Calculated properties

crystal  symmetry  case  method  remark  result  observed
hexagonal GaN  -  biaxial ε$_∥$ = +2%, (10$\bar{1}$0) plane  r²SCAN  -  lattice constant c 5.287 Å; density 5.947 g/cm³; mean distance to the nearest neighbour 1.953 Å; shortest distance from Ga to its first shell of neighbours 1.953 Å; longest distance from Ga to its first shell of neighbours 1.981 Å; strain normal to the (10-10) plane -1.192 %  unstrained GaN (P63mc): a = 3.189, c = 5.186 Å (300 K), density = 6.1 g/cm³ (298 K)
Cu2InAlSe4  I-4  -  PBEsol  -  shear modulus (Hill average) 25.38 GPa; Young's modulus (Hill average) 67.65 GPa; elastic constant C11 88.34 GPa; elastic constant C12 56.32 GPa; elastic constant C13 57.25 GPa  -
rhombohedral ordered AlAs$_{0.625}$Sb$_{0.375}$  No. 160  -  optPBE-vdW  -  electron effective mass 0.11 m_e  -
orthorhombic TaTiSi$_2$  No. 31  -  LAK  doubtful: it includes the strain energy of another functional's geometry  formation energy -0.56 eV/atom  -
tetragonal ordered Ga$_2$Sb$_{0.5}$P$_{0.5}$Bi  No. 82  -  r2SCAN+SOC  doubtful: it includes the strain energy of another functional's geometry  formation energy -0.14 eV/atom  -
scheelite-type BaWO$_4$  -  -  TASK  -  computed smallest direct gap 5.911 eV  -
orthorhombic Al$_5$As$_3$Se$_3$  No. 25  -  rSCAN  doubtful: it includes the strain energy of another functional's geometry  formation energy -0.81 eV/atom  -
tetragonal ZnCl$_2$  No. 137  -  HSE06+D3(BJ)  -  volume 23.8 Å³/atom  ZnCl2 (P21/c): volume = 25.10 Å³/atom (diffraction)
monoclinic YScAl$_2$N$_4$  No. 12  biaxial ε$_∥$ = +1.2%, (010) plane  r²SCAN  without LO-TO splitting  highest zone-center phonon 679 cm-1  -
monoclinic AlB$_5$P$_5$As  No. 6  uniaxial [010] strain of +1%  AM05  doubtful: the gap is so narrow that the bands may be crossed or inverted  computed smallest direct gap 0.191 eV  -
orthorhombic BiNbO$_4$  No. 36  -  r²SCAN  -  lowest optical phonon at the zone centre (negative if imaginary) -114.7 cm⁻¹; mean electronic relative permittivity 5.902; long-wavelength refractive index (mean over directions) 2.429  -
rhombohedral ordered ZnSe$_{0.5}$Te$_{0.5}$  No. 160  -  HISS  -  volume 25.5 Å³/atom  -
trigonal Hf$_4$PtS$_6$Se$_4$  No. 156  -  r2SCAN+D3(BJ)  -  electron effective mass 0.60 m_e  -
monoclinic ZrTe$_2$S  No. 11  -  r2SCAN+D3(BJ)  -  lattice constant a 5.576 Å; lattice constant b 3.873 Å; lattice constant c 10.03 Å; density 5.897 g/cm³; mean distance to the nearest neighbour 2.636 Å; β of the conventional cell 100.3 °  -
BeAg2TiSe4  I-4  -  PBEsol  -  computed band gap 0.95 eV  -
cubic ordered Mg$_{0.75}$Cd$_{0.25}$O  No. 215  -  PBEsol  -  electron effective mass 0.28 m_e  -
orthorhombic PInO$_3$  No. 36  -  HSE06  doubtful: it includes the strain energy of another functional's geometry  formation energy -1.81 eV/atom  -
tetragonal IrPt$_3$  No. 123  -  PET-OMAD-S (machine-learned potential)  without LO-TO splitting  highest zone-center phonon 196 cm-1  -
rhombohedral ScHfN$_2$  No. 166  -  LDA  -  formation energy -2.62 eV/atom  -
trigonal ordered Mg$_{0.25}$Zn$_{0.75}$S$_{0.5}$Se$_{0.5}$  No. 156  using the CdZn$_3$S$_2$Se$_2$ cell parameters  HSEsol  -  computed smallest direct gap 2.487 eV  -
orthorhombic YRhNiIn  No. 44  -  PBEsol+DMFT  -  largest lasting moment of a d shell in the paramagnet 0.131 μB; largest instantaneous moment of a d shell 1.168 μB; mass enhancement of the quasiparticles 1.245  -
Li3UO4  I4/mmm  -  TASK  -  magnetic moment 0.12 μB/atom  -
trigonal Fe$_3$AlNi$_2$  No. 156  -  r²SCAN  -  density of states within about 0.2 eV of the Fermi level 0.896 states/eV per atom; spin polarisation near the Fermi level -63.62 %; largest spin moment on one atom 2.970 μB  -
tetragonal MnZn$_2$CoSe$_4$  No. 111  -  MACE-MPA-0 (machine-learned potential)  doubtful: it relaxed to a cell whose proportions differ from the given one's by over 8%  shear modulus (Hill average) 15.81 GPa; Young's modulus (Hill average) 38.82 GPa; highest zone-centre vibration of the computed cell 199.7 cm⁻¹; energy of mixing from MnCo3Se4 and MnZn3Se4 in the P-43m structure 49.30 meV/atom; Poisson's ratio (Hill average) 0.228; longitudinal speed of sound in a polycrystal 2.987 km/s  -
tetragonal YMgPd$_6$  No. 123  -  r²SCAN  -  resistivity from phonons at 300 K (in the basal plane) 18.72 μΩ cm; resistivity from phonons at 300 K (along c) 17.74 μΩ cm; electron-phonon coupling constant λ 0.377; electrons' mean free path at 300 K 9.188 nm  -
monoclinic Ca$_2$HfVN$_4$  No. 10  -  MACE-MPA-0 (machine-learned potential)  -  lowest optical phonon at the zone centre (negative if imaginary) -202.2 cm⁻¹  -
Zr3S4Se2  P31m  -  LDA  -  volume 21.8 Å³/atom  -
MgZn3O4  P-4m2  -  revTPSS  -  formation energy -1.68 eV/atom  -
NiAu3  P4/mmm  -  PBEsol  doubtful  mean Fermi velocity 4.271 10⁵ m/s  -
Li2ZnGeTe4  I-4  -  HISS+SOC  -  volume 29.6 Å³/atom  -
tetragonal SnSi$_5$  No. 119  -  r²SCAN  -  lowest optical phonon at the zone centre (negative if imaginary) 93.12 cm⁻¹; mean lattice thermal conductivity at 300 K 49.02 W/(m K); lattice thermal conductivity across the c axis at 300 K 57.75 W/(m K); mean lattice thermal conductivity at 300 K with a single isotope of each element 53.67 W/(m K)  -
orthorhombic ordered InGaGeTe$_{2.5}$Se$_{0.5}$  No. 38  -  LDA  -  density of states within about 0.4 eV of the Fermi level 0.378 states/eV per atom  -